DFT results

Task: estimate the HSE06+D3 result for PtSnSe4 [P2/c].
Answer: net spin moment 0.00 μB/atom

Task: estimate the Boltzmann equation in r2SCAN result for Tm2O3 [No. 12].
Answer: fractional contribution of intermode tunnelling to κ_ph at room temperature from the phonon Boltzmann equation in r2SCAN 9.41 %, max/min LTC anisotropy at room temperature (DFT-r2SCAN + BTE) 1.38, minimum over directions of the r2SCAN lattice thermal conductivity (LTC) at room temperature 4.30 W/mK, mean relative phonon linewidth at room temperature (BTE, r2SCAN) 3.10 % and isotropic average of the lattice thermal conductivity tensor at room temperature (Boltzmann transport, r2SCAN meta-GGA) 4.91 W/mK
Measurements on Tm2O3 (Ia-3) find a thermal conductivity of 9.64 W/(m K) (300 K).

Q: What does r2SCAN+rVV10 give for InGaS2 [No. 160]?
A: The ρ is 4.33 g/cm³, the E_hull (compound itself excluded from the hull) is 44 meV per atom and the cohesive energy (E_coh) is 3.65 eV atom⁻¹.

Task: estimate the r2SCAN+rVV10 result for the (30-2) InGa3S4 surface [No. 11] (remark: perhaps lowered by a distortion).
Answer: surface energy per unit area 0.43 J m⁻²

Task: estimate the r2SCAN result for YbO [No. 225].
Answer: V/N 13.6 Å³/atom
In the lab, YbO (Fm-3m) shows a volume of 14.35 Å³/atom (diffraction).

Q: What does r2SCAN give for Nd2PdPtO5 [No. 76]?
A: The Debye velocity v_D is 2.88 km s⁻¹, the maximum speed of sound in any direction is 5.77 km s⁻¹, the min. single-crystal sound speed (all directions) is 2.13 km s⁻¹, the acoustic impedance Z (polycrystal) is 46.6 MRayl and the Cahill's glass limit of the phonon thermal conductivity at room temperature is 0.90 W/mK.

Task: estimate the r2SCAN with the coupling to phonons result for Nb2Mo [I4/mmm] (spin-orbit: if heavy).
Answer: Sommerfeld coefficient γ (r2SCAN, SOC-corrected where applicable) 9.38 mJ/(mol K²)

Q: What does r2SCAN give for In2ZrS4 [Imma]?
A: The shear modulus G is 11 GPa and the elastic modulus is 30 GPa.

Task: estimate the r2SCAN result for Y4CN [No. 74].
Answer: ρ 4.83 g/cm³, E_hull (compound itself excluded from the hull) 40 meV per atom, cohesive energy (E_coh) 5.64 eV atom⁻¹ and density of states at the Fermi level 0.58 per eV per atom

Task: estimate the r2SCAN result for Mg2Fe3GeSi2N8 [No. 1].
Answer: ρ 4.29 g/cm³, E_hull (compound itself excluded from the hull) 65 meV per atom, cohesive energy (E_coh) 5.01 eV atom⁻¹ and density of states at the Fermi level 0.37 per eV per atom

Q: What does Boltzmann equation in PET-MAD, on a structure that the potential relaxed and DFT didn't give for ZnAlON [No. 26] (temperature: 300, grain: 20)?
A: The coherence (tunnelling) conductivity normalised to total κ_L at room temperature (BTE, MLIP force constants) is 0.47 %, the 4-phonon scattering normalised by total scattering for heat-transporting modes at room temperature (phonon Boltzmann equation, MLFF) is 6.5 %, the κ-weighted median phonon MFP (MLIP, BTE, 300 K) is 179.0 nm, the 300 K lattice thermal conductivity (LTC) along a from the Peierls–Boltzmann equation using a machine-learned potential is 33.22 W/mK, the κ_ph,b (300 K, MLIP + BTE) is 26.38 W/mK and the lattice thermal conductivity along [001] at room temperature obtained by solving the BTE with MLIP force constants is 27.49 W/mK.

Q: What does r2SCAN+U give for 2H-BaCoO3 [P63/mmc]?
A: The E_f is -1.96 eV atom⁻¹.

Task: estimate the r2SCAN+rVV10 result for BiCuSe2 [No. 227].
Answer: V/N 22.0 Å³/atom

Q: What does PBEsol give for the (10-11) ThPt4Si surface [No. 191]?
A: The electron work function is 4.34 eV.

Q: What does r2SCAN give for Ac4GeS3 [No. 139]?
A: The net spin moment is 0.00 μB/atom.

Task: estimate the r2SCAN+rVV10 result for Ti3Ru3AsP2 [No. 143].
Answer: ρ 7.70 g/cm³, E_hull (compound itself excluded from the hull) 22 meV per atom, cohesive energy (E_coh) 6.00 eV atom⁻¹ and density of states at the Fermi level 0.81 per eV per atom

Q: What does HSE06, of the electrons alone, at long wavelengths give for BaZn(O2)2 [F222]?
A: The birefringence δ is 0.105 and the refractive index is 1.803.

Q: What does HSE06 give for pyrochlore Lu2Ti2O7?
A: The theoretical electronic band gap is 4.32 eV.

Task: estimate the LDA result for NiRu3Al4 [P4/mmm].
Answer: ρ 7.78 g/cm³, E_hull (compound itself excluded from the hull) 43 meV per atom and density of states at the Fermi level 0.64 per eV per atom

Q: What does phonons at Γ and the response to a field (r2SCAN+rVV10) give for CuSbTe2 [P3m1]?
A: The DC dielectric constant specified in the AMSET settings is 201.1 and the effective PO phonon energy ħω_PO is 15 meV.

Task: estimate the r2SCAN result for NaBiTe2 [No. 227].
Answer: compression modulus 31 GPa

Q: What does HSEsol give for BiZrNbO6 [No. 33]?
A: The net spin moment is 0.00 μB/atom.

Q: What does r2SCAN+rVV10 give for ZnSi3As2 [No. 164]?
A: The V/N is 21.1 Å³/atom.

Task: estimate the HSE06 result for NdOF [No. 189] (remark: 4f levels left out).
Answer: theoretical electronic band gap 4.06 eV

Q: What does BSE on r2SCAN give for OF [No. 5]?
A: The linear dichroism in O K-edge XAS is 10.93 Mb and the BSE depth of the lowest-energy O K-edge XAS peak below the CBM is 7.2 eV.

Task: estimate the G₀W₀@r2SCAN, with spin-orbit coupling where it matters, averaged at 300 K, over all directions result for Na4CdP2 [No. 5] (start: r²SCAN, carriers: electrons).
Answer: average electron effective mass m_e* from G0W0 0.16 mₑ

Q: What does r2SCAN+U give for Li3CrO4 [No. 13]?
A: The V/N is 8.2 Å³/atom.

Q: What does r2SCAN+U, with HSE06's ε∞ give for CaFeF5 [No. 15]?
A: The maximum zone-center phonon frequency with LO-TO splitting is 681 cm^-1 and the birefringence in the static limit is 0.54.

Task: estimate the r2SCAN result for Li2MgGa [F-43m].
Answer: shear modulus G 26 GPa and elastic modulus 63 GPa

Task: estimate the r2SCAN result for the (010) surface of Mn2BeB [Amm2].
Answer: electron work function 3.78 eV

Task: estimate the r2SCAN result for Dy2MgPd2 [P4/mbm].
Answer: r2SCAN square-wire resistivity ρ (w = 8 nm, T = 300 K) 43.8 μΩ cm

Task: estimate the Boltzmann equation in PET-MAD, on a structure that the potential relaxed and DFT didn't result for Cu6ThO8 [Fm-3m] (temperature: 300, grain: 50).
Answer: coherence (tunnelling) conductivity normalised to total κ_L at room temperature (BTE, MLIP force constants) 2.93 %, 4-phonon scattering normalised by total scattering for heat-transporting modes at room temperature (phonon Boltzmann equation, MLFF) 4.6 %, κ-weighted median phonon MFP (MLIP, BTE, 300 K) 59.8 nm, 300 K lattice thermal conductivity (LTC) along a from the Peierls–Boltzmann equation using a machine-learned potential 9.76 W/mK, κ_ph,b (300 K, MLIP + BTE) 9.76 W/mK and lattice thermal conductivity along [001] at room temperature obtained by solving the BTE with MLIP force constants 9.76 W/mK